DFT results

compound, space group, system, experiment, functional, remark, result
BaGaGeH, #156, -, -, DFT-r2SCAN, -, energy of formation -0.59 eV/atom
Ga2AlSb3 (gallium aluminum antimonide), #119, -, -, DFT (LDA), -, bulk modulus 56 GPa
HfSiO4, #216, -, "HfSiO4 (I41/amd): highest zone-centre phonon 1022 cm⁻¹ (powder, Raman spectroscopy)", DFT-PBEsol, without LO-TO splitting, top optical phonon 1071 cm-1
intermetallic ThZn2, #191, -, -, DFT-PBEsol, -, energy of formation -0.27 eV/atom
CrAu4, I4/m, spins ferromagnetic, "CrAu4 (Au4X structure, I4/m): ordered moment 3.2 μB (for Cr, literature magnetic measurement)", rSCAN, -, density of states within about 0.4 eV of the Fermi level 0.387 states/eV per atom; spin polarisation near the Fermi level 24.09 %; largest spin moment on one atom 3.915 μB
ordered Ba0.5Sr0.5Si2, #10, +1.5% biaxial strain in the (010) plane, -, DFT-PBEsol, -, lattice constant a 5.206 Å; lattice constant b 3.976 Å; lattice constant c 7.049 Å; density 3.838 g/cm³; mean distance to the nearest neighbour 2.683 Å; shortest distance from Ba to its first shell of neighbours 3.241 Å
Li2TaNbO6 (lithium tantalum niobium oxide), #146, +1.5% biaxial strain in the (0001) plane, -, MACE-MPA-0 (machine-learned potential), -, volume 11.2 Å³/atom
TiNbO4, P21, -, -, SevenNet-0 (machine-learned potential), without LO-TO splitting, top optical phonon 656 cm-1
HfMoN2 (hafnium molybdenum nitride), #174, "+3% uniaxial strain along [0001], other dimensions held", -, WC, -, "density of states within about 0.4 eV of the Fermi level 0.211 states/eV per atom; energy relative to the unstrained cell 18.20 meV/atom; uniaxial stress, positive in tension 16.14 GPa"
BaPbTi2O6 (barium lead titanium oxide), #123, -, -, DFT-r2SCAN, doubtful, hole mass (harmonic mean over directions) 1.106 m_e
intermetallic TiTaCo6, #123, -, -, DFT (LDA), -, elastic constant C33 395.7 GPa; elastic constant C44 187.1 GPa; Poisson's ratio (Hill average) 0.283; longitudinal speed of sound in a polycrystal 6.475 km/s; transverse speed of sound in a polycrystal 3.562 km/s; elastic Debye temperature 532.2 K
WMoSSe3, #156, +4.5% shear strain between [1-100] and [11-20], -, rev-vdW-DF2, -, calculated band gap 0.80 eV
CuAu-ordered GaAlAs2, P-4m2, -, -, DFT-PBE, -, bulk modulus 64 GPa
Ge2SbGaTe5, #156, -, -, rev-vdW-DF2, -, volume 28.4 Å³/atom
ordered Zr0.4Ti0.6N, #12, -, -, PET-OMAD-S (machine-learned potential), -, energy of formation -1.92 eV/atom
Pb3C2Ge, #44, -, -, rev-vdW-DF2, -, calculated band gap 0.00 eV
Pb3S2Se, I4/mmm, -, -, DFT (LDA), -, shear modulus (Hill average) 35.67 GPa; Young's modulus (Hill average) 89.97 GPa; elastic constant C11 108.6 GPa; elastic constant C12 65.25 GPa; elastic constant C13 14.28 GPa; elastic constant C33 159.8 GPa
ZnMn3O7 (zinc manganese oxide), #148, -1% biaxial strain in the (0001) plane, -, MACE-MPA-0 (machine-learned potential), -, volume 11.3 Å³/atom
InGa3Sb4, P-43m, -2.25% biaxial strain in the (111) plane, -, DFT-PBE, -, volume 30.4 Å³/atom
ordered Hf0.25Ti0.75O2, #38, -, -, DFT-PBEsol, -, density 5.688 g/cm³; mean distance to the nearest neighbour 1.882 Å; lattice constant a 3.723 Å; lattice constant b 6.246 Å; lattice constant c 11.30 Å; mean distance from the Ti site to its 4 nearest neighbours 1.899 Å
intermetallic AuCu3Sn4, #10, -, -, DFT-PBE, -, energy of formation -0.06 eV/atom
Pb2ZrTiO6 (lead zirconium titanium oxide), #38, +1% uniaxial strain along [100], -, PBE0, -, calculated smallest direct gap 3.997 eV
MgO, -, sheet, -, MS2, -, ionization energy 5.03 eV
intermetallic Fe8CuNi3, #164, -, -, EAM (force field), -, volume 11.5 Å³/atom
Sn3O (tin oxide), #149, -, -, MACE-MPA-0 (machine-learned potential), -, energy of formation -0.42 eV/atom
NbMo3N4 (niobium molybdenum nitride), #187, P-6m2 order with 12% unlike pairs, -, DFT-PBE, -, volume 10.3 Å³/atom
intermetallic Cu5In3, #187, -, -, SevenNet-0 (machine-learned potential), -, elastic constant C44 10.72 GPa; Poisson's ratio (Hill average) 0.428; longitudinal speed of sound in a polycrystal 3.735 km/s; transverse speed of sound in a polycrystal 1.326 km/s; elastic Debye temperature 176.7 K
TaMoCo6, P4/mmm, -, -, SevenNet-0 (machine-learned potential), without LO-TO splitting, top optical phonon 220 cm-1
SnPtTe4, P2/m, -1% biaxial strain in the (010) plane, -, rev-vdW-DF2, -, volume 27.5 Å³/atom
ordered Hf0.25Zr0.75N, #221, -, -, DFT-PBE, -, density of states within about 0.2 eV of the Fermi level 0.333 states/eV per atom
MgSn3O4 (magnesium tin oxide), #6, at 2 GPa, -, DFT-PBE, -, mean electron mass 0.52 m_e
intermetallic SrAlSn, #194, on the lattice of SrGaSn, -, DFT-PBEsol, -, lowest optical phonon at the zone centre (negative if imaginary) 45.38 cm⁻¹